DFT results

Crystal & Space group & Case & Method & Result & lab value \\
\hline
rhodium iridium sulfide Rh3IrS6 & P-1 & - & HSE & theoretical minimum vertical gap between the valence and conduction bands 1.22 eV & - \\
Cs2SnI2Cl4 & I4/mmm & - & HSEsol & static dielectric constant ε_0 7.7 & - \\
calcium palladium silver nitride CaPd6AgN & F-43m & - & r²SCAN & magnetization M 0.00 μB/atom & - \\
HgGaAlSiAs4 & P-421m & (110) surface & r²SCAN & γ_surf 0.66 J m⁻² & - \\
nickel aluminum silicide NiAlSi & F-43m & double counting: fixed, kelvin: 600, wavelength: 800 & r2SCAN+DMFT at 600 K with a fixed double counting, paramagnetic, from the conductivity under 0.5 eV & plasma energy ħω_p from σ_1(ω) below 0.5 eV in dynamical mean-field theory 7.33 eV & - \\
GaBO3 & P21 & - & r²SCAN & cell volume per atom 10.2 Å³/atom & GaBO3 (R-3c): volume 8.53 Å³/atom (100 K, diffraction) \\
beryllium phosphide BeP2 & I41/amd & - & HSE & theoretical band gap E_g 0.41 eV & - \\
Ti4ON4 & I4/m & - & r²SCAN & elastic shear modulus 169 GPa; Young's modulus (Y) 415 GPa & - \\